Simulation summary

Task: estimate the r²SCAN result for Li2MnN2H2 (Ibam).
Answer: largest atomic moment 3.68 μB, magnetisation 0.00 T and lead of parallel spins over the best other order -511 meV per magnetic atom

Task: estimate the r²SCAN result for Gd2Ru3Os2Ga9 (No. 107).
Answer: largest atomic moment 7.06 μB, magnetisation 0.00 T, size of the spin polarisation at Fermi level 0.0 % and lead of parallel spins over the best other order -10 meV per magnetic atom

Q: What does r2SCAN+U give for CuCo(SeO3)2 (P21/c) (remark: the magnetic order is undecided)?
A: The largest atomic moment is 2.63 μB, the magnetisation is 0.41 T and the lead of parallel spins over the best other order is 0.0 meV per magnetic atom.

Q: What does r2SCAN+U give for lithium iron silicate (No. 82)?
A: The largest atomic moment is 3.32 μB, the magnetisation is 0.00 T and the lead of parallel spins over the best other order is -2.6 meV per magnetic atom.

Task: estimate the r²SCAN result for ScCo5 (No. 191).
Answer: largest atomic moment 1.88 μB, magnetisation 1.18 T and size of the spin polarisation at Fermi level 71 %

Task: estimate the GGA-PBE result for Gd4TiO4Se4 (C2/m).
Answer: largest atomic moment 6.77 μB and magnetisation 0.00 T

Q: What does GGA-PBE give for hexagonal BaVS3 (P63/mmc)?
A: The largest atomic moment is 0.77 μB, the magnetisation is 0.08 T, the size of the spin polarisation at Fermi level is 82 % and the lead of parallel spins over the best other order is 6 meV per magnetic atom.

Q: What does r²SCAN give for CuHgO2 (No. 14)?
A: The largest atomic moment is 0.60 μB, the magnetisation is 0.00 T and the lead of parallel spins over the best other order is -27 meV per magnetic atom.

Q: What does r2SCAN+U+rVV10 give for CrWCl6 (No. 51)?
A: The largest atomic moment is 2.71 μB, the magnetisation is 0.00 T and the lead of parallel spins over the best other order is -197 meV per magnetic atom.

Task: estimate the HSE result for PdAuF5 (P-1).
Answer: largest atomic moment 1.39 μB, magnetisation 0.00 T and lead of parallel spins over the best other order -98 meV per magnetic atom

Q: What does r2SCAN+rVV10 give for Li2MnBr4 (Cmmm)?
A: The largest atomic moment is 4.49 μB, the magnetisation is 0.00 T and the lead of parallel spins over the best other order is -3 meV per magnetic atom.

Q: What does r²SCAN give for Eu3Pd4Si4 (No. 71)?
A: The largest atomic moment is 6.74 μB, the magnetisation is 0.00 T, the size of the spin polarisation at Fermi level is 0.0 % and the lead of parallel spins over the best other order is -4 meV per magnetic atom.

Task: estimate the GGA-PBE result for orthorhombic chromium vanadate (No. 63).
Answer: largest atomic moment 2.24 μB, magnetisation 0.00 T and lead of parallel spins over the best other order -32 meV per magnetic atom
In experiments on it, the ordered moment is 2.1 μB (powder, for Cr, 4.2 K, low-resolution neutron diffraction).

Task: estimate the r²SCAN result for VFe3Si2 (No. 164).
Answer: largest atomic moment 1.03 μB, magnetisation 0.00 T and size of the spin polarisation at Fermi level 0.0 %

Q: What does r²SCAN give for Mn2Rh4AlSi (R-3m)?
A: The largest atomic moment is 3.79 μB, the magnetisation is 1.00 T, the size of the spin polarisation at Fermi level is 53 % and the lead of parallel spins over the best other order is 94 meV per magnetic atom.

Task: estimate the r²SCAN result for MnCo (Pm-3m).
Answer: largest atomic moment 3.02 μB, magnetisation 2.05 T, size of the spin polarisation at Fermi level 85 % and lead of parallel spins over the best other order 48 meV per magnetic atom